Calculated properties

[LDA] Mg7InSn2 (I4/mmm) (remark: doubtful: it includes the strain energy of another functional's geometry): enthalpy of formation = -0.1 eV per atom
[r2SCAN-L] MgTi2Ga2 (#127), (100) slab, 6.9 Å film: E_vac − EF = 3.7 eV
[HSE06] CdHg2S3 (Cmc21), (100) surface, 12.4 Å film: computed band gap = 1.9 eV
[r2SCAN+D3(BJ)-ATM] KPtO6I (#149): computed band gap = 2.6 eV
[PBEsol] Fe3Co4Pt (I4/mmm), neutral Fe-on-Co antisite, 32-atom cell, from the pure elements: formation energy E_f = 0.1 eV
[HSE06] V3Pd4 (#191), neutral Pd-site vacancy (14-fold site), 28-atom cell: density of states N(E) averaged over approximately EF ± 0.4 eV = 0.751 states/eV per atom
[N12-SX] Mg4ZnSe5 (R3m), (11-20) surface, 4.1 Å film: CBM depth below vacuum = 2.8 eV
[r2SCAN] ZrAuAl2 (P4/mmm): lattice parameter a = 4.180 angstrom, c = 3.979 angstrom
[HSE06] Pb5CdSe3Te3 (#25), neutral Te-site vacancy (site 3 of 3), 24-atom cell, from the pure elements (remark: doubtful: it includes the strain energy of another functional's geometry): formation energy E_f = 2.4 eV
[rev-vdW-DF2] Nb4AlGeC2 (P-6m2): density of states N(E) averaged over approximately EF ± 0.2 eV = 0.380 states/eV per atom
[HSE06] CdHg3Zn2Te6 (#6): computed maximum gap around the Fermi energy = 0.733 eV, computed gap between the highest occupied and lowest unoccupied levels = 0.733 eV
[r2SCAN-L] LaLuNb2O8 (#3): computed maximum gap around the Fermi energy = 3.587 eV, computed gap between the highest occupied and lowest unoccupied levels = 3.587 eV
[LDA] V4Rh (#12), (010) slab, 8.3 Å film: density of states N(E) averaged over approximately EF ± 0.2 eV = 1.226 states/eV per atom
[r2SCAN] Hf6NiSe2 (#189), (10-10) slab, 12.7 Å film: mean nearest-neighbour distance = 2.690 angstrom, geometric slab thickness excluding atomic radii = 11.12 angstrom, min. internuclear distance = 2.503 angstrom
[PBEsol] Nb4WMo5 (#123): density of states N(E) averaged over approximately EF ± 0.2 eV = 0.589 states/eV per atom, isotropic shear modulus μ (Hill approximation) = 103.0 GPa, polycrystalline Young's modulus (Hill) = 271.2 GPa, single-crystal elastic constant C11 = 437.1 GPa, single-crystal elastic constant C12 = 141.5 GPa, single-crystal elastic constant C13 = 155.2 GPa
[r2SCAN+SOC] NbPd6Zn (#123): density of states N(E) averaged over approximately EF ± 0.4 eV = 0.439 states/eV per atom
[r2SCAN] CdZn3SeTe3 (#160), Bi on the Te site (site 3 of 3), 1 in 12: substitution energy E_sub = 2.1 eV
[r2SCAN] MnPt3Sb8 (#148), (0001) slab, 7.4 Å film (remark: not the ground state): E_vac − EF = 4.6 eV
[HSE06] Co2Cu2Al (R-3m), (10-11) surface, 6.6 Å film: computed band gap = 0.0 eV
[PBEsol] Mg3WO6 (R-3), Ta substituting for W (site 1 of 2), 1 in 4: substitution energy E_sub = 0.1 eV
[r2SCAN] Ca2Pd2Bi (#15): min. internuclear distance = 2.688 angstrom
[SG4] AgAu3Sn (#15), neutral Sn-site vacancy, 30-atom cell: density of states N(E) averaged over approximately EF ± 0.4 eV = 0.307 states/eV per atom
[BEEF-vdW] Pd5Zn2Al (#139), (100) slab, 10.0 Å film: computed band gap = 0.0 eV
[SCAN+rVV10] SrRhAs (P63/mmc), neutral Sr interstitial, 24-atom cell: density of states N(E) averaged over approximately EF ± 0.4 eV = 0.614 states/eV per atom
[r2SCAN+rVV10] Mo4S2Se3Te3 (#1), neutral Mo-site vacancy (next to 2 S, 1 Se and 3 Te), 24-atom cell: average outward movement of the atoms coordinating the defect site = 0.034 angstrom, maximum host-atom displacement Δr_max = 0.436 angstrom
[MACE-MPA-0+D3(BJ) (machine-learned potential)] KLiCu2Cl4 (I222): atomic volume = 23 Å³/atom
[r2SCAN+rVV10] B2PN (#38): atomic volume = 12 Å³/atom
[PBEsol] L10 NbIr, Ta on the Ir site, 1 in 16: density of states N(E) averaged over approximately EF ± 0.4 eV = 0.753 states/eV per atom
[HSE06] cassiterite (tin dioxide), (101) slab, 5.3 Å film: IP = 8.4 eV; vs measured: SnO2 (rutile, P42/mnm): ionisation energy = 8.5 eV
[r2SCAN] Sc2Si3 (#43), Ta on the Sc site, 1 in 12: density of states N(E) averaged over approximately EF ± 0.4 eV = 0.357 states/eV per atom
[PBEsol+D3(BJ)] Ga4Al2P3Sb3 (#156), Sn on the Ga site (site 4 of 4), 1 in 12 (remark: doubtful: it includes the strain energy of another functional's geometry): substitution energy E_sub = 0.8 eV
[r2SCAN+rVV10+SOC] Ag3In4Sn (P3m1), Cd substituting for In (next to 3 Ag and 9 In), 1 in 16 (remark: doubtful: it includes the strain energy of another functional's geometry): substitution energy E_sub = -0.1 eV